Calculated properties

- cubic double perovskite MoYBa₂O₆, Co_Y, site fraction 1/4: DFT-r2SCAN length of lattice vector a 8.339 Å, average distance from the impurity site to the 6 nearest atoms 2.225 Å, volume change per atom -1.870 %
- FePtCo2Mn8 (space group Pm): DFT-PBEsol (remark: doubtful) average volume per atom 11 Å³ per atom
- scheelite-type WCaO₄, Rh_W, with 25% rhodium: AK13 total spin moment ms of the cell 1 Bohr magnetons, maximum spin magnetic moment on a single atom 0.392 Bohr magnetons
- D019 Ir₃W (space group P6₃/mmc, no. 194), neutral Nᵢ, calculated in a cell of 24 atoms: DFT-r2SCAN N(E) within ~0.4 eV of EF 0.573 states/eV per atom
- MgCd2ZnO4 (space group P1): r²SCAN0 theoretical largest gap near EF 2.842 eV, theoretical ε(lowest unoccupied) − ε(highest occupied) 2.842 eV
- CdSbP(1 0 0) surface (space group C2, no. 5), 4.4 Å thick: DFT-PBEsol CBM depth below vacuum 3.6 eV
- AlAg₂Pd₂ (space group I4/mmm, no. 139): DFT-PBEsol bulk elastic modulus 148 GPa
- Ga₈P₃As₅ (space group Cm, no. 8), neutral Vac_P (site 1 of 3), 32-atom simulation cell, with respect to the elemental phases: MACE-MPA-0 (machine-learned potential) energy of formation 2.8 eV
- Zn₄MnZr (space group F4̄3m, no. 216), neutral Oᵢ, 24-atom simulation cell, with respect to the elemental phases: vdW-DF-cx (remark: doubtful: it includes the strain energy of another functional's geometry) energy of formation -2.9 eV
- Sn₂CoTa₆ (space group P31m, no. 157): HSEsol N(E) within ~0.4 eV of EF 0.425 states/eV per atom
- NiPdSr₂As₄ (space group Amm2, no. 38): DFT-HSE06 N(E) within ~0.2 eV of EF 0.296 states/eV per atom
- InTaOBr4 (space group C2), sheet, 4 layers: rVV10 conduction-band effective mass 0.47 m0
- InLa₄Te₃(1 0 0) surface (space group I4/mmm, no. 139), 12.8 Å thick: DFT-r2SCAN workfunction 3.1 eV
- Co2AuCu3Sn6 (space group P312): AM05 (remark: doubtful: it includes the strain energy of another functional's geometry) heat of formation 0.0 eV per atom
- CuMnBiSe3 (space group P21/m), (010) surface, 5.9 Å film: DFT-HSE06 (remark: not the ground state) valence band maximum below the vacuum level 4.8 eV
- sudovikovite (PtSe₂), Bi_Pt, site fraction 1/9: rev-vdW-DF2 (remark: doubtful: it relaxed to a cell whose proportions differ from the given one's by over 8%) N(E) within ~0.4 eV of EF 0.324 states/eV per atom
- Pt₂Mo (space group Cmmm, no. 65): DFT-r2SCAN average volume per atom 15 Å³ per atom; vs observed: Pt2Mo (Immm): volume 15.06 Å³/atom (diffraction)
- Al₂B₃N₅ (space group I4̄m2, no. 119), In_B (site 2 of 2), with 6.67% indium: DFT-PBEsol theoretical largest gap near EF 2.402 eV, theoretical ε(lowest unoccupied) − ε(highest occupied) 2.402 eV
- MoZrTi₂Se₈ (space group C2/m, no. 12): r²SCAN+rVV10 magnetic moment per atom 0.2 μB/atom
- Ag₂Pt₇(0001) surface (space group P3̄1m, no. 162), 20.7 Å thick: WC (remark: doubtful: it includes the strain energy of another functional's geometry) surface formation energy 1.5 J/m²
- LuY₃La₂O₉ (space group P3m1, no. 156), neutral Vac_Y (site 2 of 3), calculated in a cell of 45 atoms: DFT-PBEsol theoretical largest gap near EF 4.026 eV, theoretical ε(lowest unoccupied) − ε(highest occupied) 0.000 eV
- SnGeSi₄ (space group P3m1, no. 156), neutral Si_Sn (next to 3 Ge and 1 Si), calculated in a cell of 36 atoms: r²SCAN+SOC N(E) within ~0.4 eV of EF 0.043 states/eV per atom
- Pd2Te3 (space group P-3m1), (10-10) surface, 14.2 Å film: HISS (remark: doubtful: it includes the strain energy of another functional's geometry) surface formation energy 0.2 J/m²
- SnSc₃N₂ (space group P6₃/mmc, no. 194), neutral Sc_Sn, calculated in a cell of 36 atoms: DFT-HSE06 N(E) within ~0.4 eV of EF 0.290 states/eV per atom
- NiCoY₂O₆ (space group R3̄, no. 148): DFT-HSE06 theoretical largest gap near EF 2.158 eV, theoretical ε(lowest unoccupied) − ε(highest occupied) 2.158 eV, maximum spin magnetic moment on a single atom 1.661 Bohr magnetons
- Ta2NbGa2 (space group P4/mbm): SevenNet-l3i5 (machine-learned potential) lowest zone-center optical phonon frequency (negative if imaginary) 71.32 cm^-1
- MgCa₂Ba, (110)-oriented slab, thickness t ≈ 12 Å (ordered-cell indices), Li substitution at the outermost Ca sites: DFT-HSE06 theoretical Eg 0.0 eV
- GaNi₂Sc₃ (space group P4/mmm, no. 123), Co_Ni, site fraction 1/8: DFT-HSE06 N(E) within ~0.4 eV of EF 0.479 states/eV per atom
- Sn₂Cd₂PSb₃ (space group C2, no. 5), neutral Vac_Sn, 32-atom simulation cell, with respect to the elemental phases: rev-vdW-DF2 (remark: doubtful: it includes the strain energy of another functional's geometry) energy of formation 0.9 eV
- Pu₂O₃ (space group P3̄m1, no. 164): HSE12s (remark: doubtful) N(E) within ~0.2 eV of EF 0.465 states/eV per atom, spin polarisation of the electronic states near the Fermi level 100 %
- Rb3KZn2Sn2 (space group Pm), Cs substituting for Rb (site 3 of 3), 1 in 12: DFT-r2SCAN energy of substitution 0.0 eV
- BaAgSbSe3 (space group P21/m), (110) surface, 11.3 Å film: DFT-r2SCAN valence band maximum below the vacuum level 4.4 eV